RbAuI$_{3}$ in C2/m; PBE+D3; average volume per atom 39.6 Å^3/atom; vs experiment: volume = 40.85 Å³/atom (295 K, diffraction)
δ-NbNi$_{3}$; r²SCAN+D4; average volume per atom 11.9 Å^3/atom; vs experiment: volume = 12.32 Å³/atom (diffraction)
perovskite KZnF3 in Pm-3m; r²SCAN+rVV10; average volume per atom 13.1 Å^3/atom; vs experiment: volume = 13.29 Å³/atom (diffraction)
C15 ZrMo$_{2}$ in Fd$\bar{3}$m; r²SCAN0; average volume per atom 18.0 Å^3/atom; vs experiment: volume = 18.20 Å³/atom (diffraction)
niobium pentabromide in P$\bar{1}$; optB88-vdW; average volume per atom 31.0 Å^3/atom; vs experiment: volume = 30.28 Å³/atom (215 K, diffraction)
KTP-type potassium titanyl arsenate; DFT (PBE); average volume per atom 15.1 Å^3/atom; vs experiment: volume = 14.43 Å³/atom (293 K, diffraction)
rock-salt iron(II) oxide; vdW-DF-cx; average volume per atom 9.4 Å^3/atom; vs experiment: volume = 10.12 Å³/atom (298 K, diffraction)
C15 LaRh2 in Fd-3m; DFT (r2SCAN); average volume per atom 18.7 Å^3/atom; vs experiment: volume = 18.63 Å³/atom (diffraction)
cubic nickel disulfide; PET-OMat (a learned potential that was trained on PBE), at its own relaxed structure and not DFT's; average volume per atom 14.8 Å^3/atom; vs experiment: volume = 15.24 Å³/atom (135 K, diffraction)
neodymium ditelluride in P4/nmm; DFT (PBE); average volume per atom 31.1 Å^3/atom; vs experiment: volume = 29.30 Å³/atom (diffraction)
gamma-tin nitride; revPBE; average volume per atom 13.8 Å^3/atom
Dy2O3 in Ia-3; PBE0; average volume per atom 14.9 Å^3/atom; vs experiment: volume = 15.01 Å³/atom (diffraction)